First-principles data

We ran SevenNet-l3i5 (machine-learned potential) on BiBa2NbO6 [P4/mmm] and found that its V/N is 16.4 Å³ per atom.
We ran GW (G0W0@PBE) on AgCuO [Cmme] and found that its calculated band gap is 0.78 eV.
When HfZrSiO6 [P3m1] is calculated with PBEsol+U, the average electron effective mass is 1.47 m₀.
In the lab, GaTe0.5Se0.5 (alloy, monoclinic, C2/m) shows a band gap of 1.8 eV (nanostructure, photoluminescence). We ran DFT (LDA) on Ga2TeSe [P3m1] and found that its calculated smallest direct gap is 0.333 eV.
We ran DFT (PBEsol) on MgGeSi2N4 [I-4] (remark: doubtful) and found that its near-Fermi-level density of states (DOS, window half-width ≈ 0.2 eV) is 0.048 states/eV per atom.
We ran revPBE on RhCuAl3 [P-3m1] (remark: doubtful: it includes the strain energy of another functional's geometry) and found that its heat of formation is -0.56 eV per atom.
When MoWO5 [I4mm] is calculated with PET-OMat-S (machine-learned potential), the V/N is 18.7 Å³ per atom.
We ran PET-OMAD-S (machine-learned potential) on cubic cesium zirconium iodide ((001) plane strained biaxially by -0.8%) and found that its V/N is 41.9 Å³ per atom.
When CaPbZr2O6 [Pmm2] is calculated with TPSS (remark: doubtful: it includes the strain energy of another functional's geometry), the heat of formation is -2.90 eV per atom.
When Ge3Si5 [P3m1] (strained +1.8% in shear between [1-100] and [11-20]) is calculated with DFT (PBE), the E_strained − E_unstrained is 1.311 meV atom⁻¹ and the shear stress is 1.081 GPa.
When Ga2AlBN4 [Pmm2] is calculated with r2SCAN+D3(BJ), the calculated band gap is 2.66 eV.
We ran revPBE on MgZnO2 [P3m1] ((0001) plane strained biaxially by +1%) (remark: doubtful) and found that its directional harmonic mean hole mass ⟨1/mh*⟩⁻¹ is 0.803 m₀.
We ran DFT (PBE) on Pd2GeSi [P21/m] and found that its heat of formation is -0.49 eV per atom.
When RuNi6Al [P4/mmm] is calculated with DFT (PBE), the lattice parameter a is 5.064 Å, the unit-cell edge length c is 3.610 Å, the D_calc is 8.613 g cm⁻³, the average nearest-neighbor distance is 2.531 Å, the min. Ni–1NN distance is 2.530 Å and the first-shell Ni bond distance (max.) is 2.543 Å.
We ran r2SCAN+rVV10 on KBiTi2O6 [I-42m] and found that its V/N is 11.7 Å³ per atom.
When BaSnZr2O6 [Pmm2] ((001) plane strained biaxially by -0.5%) is calculated with DFT (PBEsol), the E_strained − E_unstrained is 0.525 meV atom⁻¹ and the average of the two in-plane principal stresses (tension taken as positive) is -1.136 GPa.
Measurements on HfO2 (phase not stated) find a smallest direct gap of 5.9 eV. When anatase hafnia [I41/amd] is calculated with mBJ, the calculated smallest direct gap is 6.309 eV.
We ran PET-OMat-S (machine-learned potential) on Hf2WMoO8 [Cmmm] and found that its VRH shear modulus G is 88.28 GPa, its Young's modulus (Voigt–Reuss–Hill average) is 232.0 GPa, its polycrystalline Poisson's ratio ν (Hill average) is 0.314, its aggregate compressional wave velocity VP is 6.223 km s⁻¹, its S-wave velocity of the polycrystalline material is 3.240 km s⁻¹ and its ΘD (elastic) is 464.1 K.
When FeNi2O4 [Fd-3m] ((001) plane strained biaxially by -1.5%) is calculated with SevenNet-0 (machine-learned potential), the E_strained − E_unstrained is 1.831 meV atom⁻¹ and the average of the two in-plane principal stresses (tension taken as positive) is -1.923 GPa.
We ran DFT (PBE) on Dy2SmMn2Ge2 [Pbcm] and found that its heat of formation is -0.42 eV per atom.
We ran DFT (PBEsol) on LiCaGaAs2 [P3m1] ((0001) plane strained biaxially by -2.4%) and found that its V/N is 20.1 Å³ per atom.
We ran WC on Ca2TiSnO6 [P4mm] (on the lattice of Pb2TiSnO6) (remark: doubtful) and found that its average electron effective mass is 0.72 m₀.
We ran HSE06@PBE on PtSnS [P213] (+3.38% shear strain between [110] and [001]) and found that its calculated smallest direct gap is 1.169 eV.
We ran PET-OMAD-S (machine-learned potential) on SnGeSi [P-3m1] and found that its V/N is 25.3 Å³ per atom.
When Ga2NP [Cm] is calculated with PET-OMAD-S (machine-learned potential), the V/N is 15.4 Å³ per atom.
When MgMn6Sn6 [P6/mmm] (ferromagnetic) is calculated with DFT (PBE), the calculated band gap is 0.00 eV.
When CoAg [Cmmm] is calculated with DFT (PBEsol), the D_calc is 10.14 g cm⁻³, the average nearest-neighbor distance is 2.514 Å, the lattice parameter a is 5.463 Å, the unit cell dimension b is 14.87 Å, the unit-cell edge length c is 2.691 Å and the ⟨dNN⟩ (Ag site, 12-fold coordination) is 2.747 Å.
When Na2YAuCl6 [Fm-3m] (at 2 GPa) is calculated with DFT (PBE), the directional harmonic mean hole mass ⟨1/mh*⟩⁻¹ is 0.746 m₀.
When PbSrTi2O6 [Fm-3m] is calculated with revPBE, the average electron effective mass is 0.62 m₀.
We ran DFT (PBEsol) on PbHfO2S [Pmm2] (at 8 GPa) and found that its V/N is 16.1 Å³ per atom.
We ran DFT (PBEsol) on InGaAl2O6 [R3] (-1.2% biaxial strain in the (0001) plane) (remark: doubtful) and found that its directional harmonic mean hole mass ⟨1/mh*⟩⁻¹ is 1.691 m₀.
When PbMgSeTe [R3m] is calculated with revPBE, the average electron effective mass is 0.23 m₀.